Compound, Space group, Case, Theory, Remark, Result, experiment
aurous chloride, -, "isolated sheet, isotropic in-plane strain of -0.5%", PBE+D3, -, ionization potential 5.68 eV, -
α-aluminum trihydride, -, "-2.4% (0001) biaxial strain, out-of-plane dimension fixed", MACE-MPA-0 (machine-learned potential), -, E_strain 2.939 meV/atom; mean in-plane stress (negative in compression) -2.358 GPa, -
PtNiSi2, Pmn21, -, PBEsol, -, unit-cell edge length a 3.499 Å; length of lattice vector b 5.340 Å; lattice constant c 5.755 Å; theoretical density 9.572 g/cm³; mean NN distance 2.345 Å; minimum distance from Ni to its nearest neighbors 2.348 Å, -
SnGeO4, Cmmm, shear strain of +5.4% between the [001] and [010] directions, PBE, without LO-TO splitting, highest optical phonon frequency at Γ 729 cm⁻¹, -
GaAsP2Se6, R3, -, vdW-DF-cx, -, effective mass of electrons 0.25 m_0, -
CaMn2Sb2, P-3m1, -0.8% biaxial strain parallel to (0001), BLYP, -, largest atomic spin magnetic moment 3.994 μ_B; E_strain 0.921 meV/atom; mean in-plane stress (negative in compression) -0.615 GPa, "unstrained CaMn2Sb2 (P-3m1): ordered moment = 3.4 μB (for Mn, neutron diffraction)"
RuFeS4, P2/m, -, WC, without LO-TO splitting, highest optical phonon frequency at Γ 489 cm⁻¹, -
Cs2CuNbSe4, Fddd, uniaxial strain ε = +3% along [001], PBEsol, -, maximum distance from Se to its first-shell neighbors 2.424 Å; mean lateral strain ε_lat -0.612 %, -
MgHgS2, R3m, -, LDA, -, stiffness matrix element C13 45.21 GPa; stiffness matrix element C33 91.99 GPa; stiffness matrix element C44 14.44 GPa, -
HgZnSe2, P-4m2, -, Stillinger-Weber (force field), doubtful: it includes the strain energy of another functional's geometry, ΔE (vs. P-3m1 phase) -395.5 meV/atom, -
Ga5AlN6, Cm, -, SevenNet-l3i5 (machine-learned potential), -, bulk modulus 176 GPa, -
Hf3TiSe8, C2/m, shear strain of +1.5% between the [100] and [010] directions, optB88-vdW, -, E_strain 0.201 meV/atom; shear stress σ_s 0.173 GPa, -
In4GaAlAs6, Cm, -, PET-MAD-S 1.6 (machine-learned potential), without LO-TO splitting, highest optical phonon frequency at Γ 338 cm⁻¹, -
BeGeS3, R3m, -1.6% biaxial strain parallel to (0001), LDA, -, computed E_g 0.38 eV, -
sodium metagermanate, Cmc21, +3% biaxial strain parallel to (001), r²SCAN, -, unit-cell edge length a 11.18 Å; length of lattice vector b 6.394 Å; lattice constant c 4.775 Å; theoretical density 3.242 g/cm³; mean NN distance 1.958 Å; minimum distance from Ge to its nearest neighbors 1.736 Å, "Na2GeO3 (Cmc21): a = 10.85, b = 6.21, c = 4.91 Å (diffraction, on the paper's own axes); unstrained Na2GeO3 (Cmc21): density = 3.31 g/cm³ (295 K)"
W3MoO12, P4, -1% biaxial strain in the (001) plane, PBE, -, computed E_g (direct) 0.769 eV, -
LiLu4InS8, F-43m, -, PBE+rVV10L, -, effective mass of electrons 0.25 m_0, -
WMoS4, Pm, +0.75% biaxial strain parallel to (001), HSE06@PBE, -, computed E_g (direct) 2.158 eV, "unstrained WMoS4 (alloy, P63/mmc): smallest direct gap = 1.92 eV (80 K, reflectance)"
tungsten(VI) sulfide, Pm-3m, -, vdW-DF-C09, doubtful: it includes the strain energy of another functional's geometry, ΔE (vs. P4/nmm phase) 21.87 meV/atom, -
Pb2SnTiO6, Fm-3m, external pressure of 3 GPa, r2SCAN+SOC, -, bulk modulus 195 GPa, -
TaSi4C5, P3m1, -, PET-MAD-S 1.6 (machine-learned potential), -, formation energy -0.21 eV/atom, -
Zr2Se3S3, -, "isolated sheet, isotropic in-plane strain of -1%", LDA, -, mean NN distance 2.405 Å; distance between the outermost atomic planes 6.259 Å; minimum distance from Se to its nearest neighbors 2.257 Å; maximum distance from Se to its first-shell neighbors 2.759 Å, -
Ag2Cu2PF, P4mm, -, r²SCAN, -, computed E_g (direct) 0.726 eV, -
Hf2WMo3N6, P3m1, "uniaxially strained by +1.6% along [0001], zero transverse strain", r²SCAN, -, electronic density of states near the Fermi level (within about 0.4 eV) 0.392 states/eV per atom; E_strain 5.821 meV/atom; uniaxial normal stress (compression negative) 11.20 GPa, -